Simulation summary

r2SCAN+rVV10 gives cubic KCdF3 (space group Pm-3m) (on the lattice of RbCdF3) a median photon energy of the optical transitions of 14.03 eV. HSE gives AuBa₆Mg (space group I4/mmm) a DOS near E_F (about ±0.2 eV) of 1.116 states/eV per atom, an isotropic shear modulus μ (Hill approximation) of 7.98 GPa, a modulus of elasticity (Hill average) of 19.54 GPa, a C11 of 20.73 GPa, a C12 of 9.43 GPa and a C13 of 6.75 GPa. GGA-PBEsol predicts that AuNi₃O (space group Pm3̄m) has a volume of 11.1 Å³ per atom. GGA-PBEsol predicts that C₅CrSi₂Ti₂ (space group P3m1) has a magnetic moment of 0.20 μB/atom. HSE06+D3(BJ) gives NbS₂ (space group R3̄m) (+2.4% (0001) biaxial strain) a DOS near E_F (about ±0.2 eV) of 0.587 states/eV per atom and an average Fermi velocity of 4.876 10⁵ m/s. GGA-PBEsol predicts that O₄TaY (space group Cmc2₁) has a softest optical mode frequency at q = 0 (negative if unstable) of 70.22 cm⁻¹, an average high-frequency dielectric constant of 4.874 and an orientationally averaged refractive index in the long-wavelength limit of 2.208. GGA-PBEsol gives Pb4Zn4Se7Te (space group P3m1) a formation energy per atom of -0.42 eV/atom. HSE06+D3 gives C₃H₉ClSi (space group P2₁/m) (remark: doubtful: two programs disagree under rVV10) an a-axis length of 6.274 angstrom, a unit-cell edge length b of 7.617 angstrom and a length of lattice vector c of 6.550 angstrom. Experimentally, C3H9ClSi (P21/m) has a = 6.292, b = 7.735, c = 6.745 Å (single crystal, 157 K, single-crystal X-ray diffraction, on the paper's own axes). r2SCAN+rVV10 gives BrPoSb (space group P3m1) a volume of 33.8 Å³ per atom. HSE predicts that CGaSc₂Y (space group P4/mmm) (in the unit cell of YSc₂AlC) has a calculated band gap of 0.00 eV. PET-OMAD-S (machine-learned potential) gives Al₄BP₅ (space group R3m) a formation energy per atom of -0.38 eV/atom. r2SCAN+rVV10 predicts that F₂Fe₂O₄Sr₃ (space group I4/mmm) has a magnetic moment of 0.67 μB/atom.